First-principles data

With AM05, we obtain for Al2CoCu (P4/mmm, no. 123) an electronic density of states near the Fermi level (within about 0.4 eV) of 0.448 states/eV per atom. Calculations on a sheet of HgSnSe3 (P3m1) (3 layers) with PBEsol+D3 (remark: doubtful) yield a workfunction of 5.9 eV. Calculations on Ru3RhCo2Al6 (Cmmm, no. 65) with vdW-DF2 yield an enthalpy of formation of -0.7 eV atom⁻¹. With PET-MAD-S 1.6 (machine-learned potential), we obtain for the (010) surface of Ga2AlSb3 (Imm2) (13.0 Å film) a surface energy γ of 0.5 J m-2. Calculations on the (11-20) ordered CdS0.5Se0.5 surface (P3m1, no. 156) (8.4 Å film) with DFT-PBEsol yield a mean nearest-neighbor separation of 2.508 Å, a z_max − z_min of the slab's atomic positions of 6.944 Å and a minimum interatomic distance of 2.449 Å. Calculations on Se incorporated on the Cl sublattice (Se_Cl) in LiCl (Immm, no. 71) (under +1.5% of biaxial strain in the (110) plane, 1 in 27) with PBEsol+D3(BJ) yield a total spin magnetic moment of the cell of 1 Bohr magnetons and a maximum local spin moment of 0.455 Bohr magnetons. Measurements on InMnO3 (P63cm) find an ordered moment of 3.25 μB (for Mn, at 1.5 K, by neutron diffraction, on a powder). With DFT-PBEsol, we obtain for InMnO3 (P63/mmc, no. 194) (remark: not the ground state) an electronic density of states near the Fermi level (within about 0.4 eV) of 0.170 states/eV per atom and a maximum local spin moment of 3.406 Bohr magnetons. With DFT-r2SCAN, we obtain for Bi substituting for Ca in SrCaTi2O6 (I-42m) (1 in 4) (remark: doubtful) a total spin magnetic moment of the cell of 0.474 Bohr magnetons and a maximum local spin moment of 0.046 Bohr magnetons.